First-principles data

Calculations on FeSe [Fm3̄m] with rev-vdW-DF2 (remark: not the ground state) yield a crystallographic density Dx of 6.840 g/cm³, an average distance from each atom to its closest neighbor of 2.539 angstrom, a lattice parameter a of 5.078 angstrom and a shortest Fe–X distance (X any atom) of 2.539 angstrom. Experiment gives FeSe (P4/nmm) a density of 6.7 g/cm³ (300 K). Calculations on HAlO₂ [Pa3̄] (starting from the Pa-3 structure) with HSE06@PBE yield a calculated minimum direct energy gap of 7.330 eV. Calculations on ZB InP (ε_[110] = -1%, uniaxial) with GFN1-xTB (tight binding) yield a volume of 26.6 Å^3/atom. In experiments on unstrained InP (F-43m), the volume is 25.27 Å³/atom (diffraction). Calculations on Si₅C₇ [Cm] ((010) in-plane biaxial strain of -0.5%) with LDA yield a DOS within ~0.4 eV of EF of 0.093 states/eV per atom. With r²SCAN, we obtain for ZrS₂ [Pca2₁] (uniaxial ε_[100] = +1.5%, ε⊥ = 0) a calculated minimum direct energy gap of 1.503 eV. With LDA (VWN), we obtain for HfV [P-6m2] (at 20 GPa) a DOS within ~0.2 eV of EF of 1.700 states/eV per atom, an avg. Fermi velocity vF of 2.344 10⁵ m/s and a largest atomic spin magnetic moment of 0.000 Bohr magnetons. Calculations on TiZrPb₂O₆ [Pmm2] with SevenNet-l3i5 (machine-learned potential) yield a volume of 14.5 Å^3/atom. With HSEsol, we obtain for Cu3BrI2 [Cc] a calculated electronic band gap of 2.30 eV. Calculations on VAg₅O₄ [Pmn2₁] with PBE+U yield a lattice parameter a of 7.893 angstrom, a b lattice parameter of 6.170 angstrom and a unit-cell edge length c of 6.637 angstrom. With PBE, we obtain for cubic BaSnO3 [Pm-3m] (-1.5% uniaxial strain along [001]) an energy relative to the unstrained structure of 2.430 meV atom⁻¹ and a tension-positive uniaxial stress of -3.485 GPa. Calculations on Fe₂LaBaO₆ [Fm3̄m] (ε_[111] = -3%, uniaxial) with r²SCAN yield a DOS within ~0.2 eV of EF of 0.243 states/eV per atom, a degree of spin polarisation around EF of -18.28 % and a largest atomic spin magnetic moment of 3.429 Bohr magnetons. With HSEsol, we obtain for BiK₂SbF₁₂ [Cmmm] (ε_[100] = +3%, uniaxial) a calculated electronic band gap of 5.29 eV. Calculations on CdHgSe2 [R3m] (-3% biaxial strain in the (0001) plane) with LDA yield a calculated electronic band gap of 0.00 eV. With PBE, we obtain for brookite (TiO₂) an enthalpy of formation of -3.01 eV atom⁻¹. Experimentally, it has a formation enthalpy of -941.8 kJ/mol, or -3.254 eV/atom (brookite, 298 K). Calculations on BeSrO₂ [Cmcm] with HSE06 yield a calculated electronic band gap of 5.22 eV. With GFN1-xTB (tight binding), we obtain for GaAs [P6₃/mmc] (at a pressure of 8 GPa) a volume of 17.9 Å^3/atom. When GaAs (F-43m) at ambient pressure is measured, the volume is 22.59 Å³/atom (diffraction). With vdW-DF-C09, we obtain for Ge5SiN8 [Pm] an enthalpy of formation of -0.44 eV atom⁻¹. Calculations on Ca2TiMnO6 [Fm-3m] (on the lattice of Sr2TiMnO6) with r²SCAN yield a net magnetic moment μ of 0.30 μ_B/atom. With PET-OMat-S (machine-learned potential), we obtain for Ga₃N₂P [P3m1] an enthalpy of formation of -0.26 eV atom⁻¹. With r²SCAN+D3(BJ), we obtain for Ga₂Se₂Te [R3m] a DOS within ~0.2 eV of EF of 0.259 states/eV per atom. Calculations on CaMn4Pd [Cmc21] with PBE yield a largest atomic spin magnetic moment of 3.600 Bohr magnetons. Calculations on Ga₂InP₃ [P6₃mc] with HSE06 yield a calculated electronic band gap of 1.68 eV. With BLYP, we obtain for a two-dimensional (2D) nanosheet of W₃S₅Se (uniaxial strain εxx = +2.25%, x ∥ shortest lattice vector) (remark: doubtful) an electron affinity χ of 3.64 eV. With PBE, we obtain for ReNBr [P-6m2] a calculated electronic band gap of 0.00 eV. With PBE, we obtain for Pb₃Ga [P6₃/mmc] ((0001) in-plane biaxial strain of +1%) a relative change in the (0001) interplanar spacing of -0.692 %. With HSE06@PBE, we obtain for HfSiO₄ [Cmmm] a calculated electronic band gap of 3.78 eV. When HfSiO4 (amorphous) is measured, the band gap is 6.0 eV. With LDA, we obtain for L12 InPt₃ [Pm3̄m] ((111) in-plane biaxial strain of -1.6%) a volume of 15.4 Å^3/atom. Experiment gives unstrained InPt3 (Pm-3m) a volume of 15.86 Å³/atom (diffraction). With LDA, we obtain for ZrHfC₂ [P4/mmm] a volume of 12.3 Å^3/atom. With r²SCAN, we obtain for InPbSi [P63/mmc] (at 1 GPa) a lattice parameter a of 5.153 angstrom, a unit-cell edge length c of 6.308 angstrom, a crystallographic density Dx of 8.014 g/cm³, an average distance from each atom to its closest neighbor of 3.035 angstrom, a minimum first-shell coordination distance d_min of Pb of 2.975 angstrom and a distance from lead to the furthest atom in its first coordination sphere of 3.367 angstrom. With PBE+D3(BJ), we obtain for CaGe2 [Cmmm] (remark: doubtful) an avg. Fermi velocity vF of 7.439 10⁵ m/s. With PBE, we obtain for CdHgSTe [R3m] a volume of 31.5 Å^3/atom. Calculations on Ta₃CN₂ [P6₃/mmc] with PBEsol yield a DOS within ~0.4 eV of EF of 0.366 states/eV per atom and an energy difference ΔE with respect to the P3̄m1 ordered configuration of -17.64 meV atom⁻¹.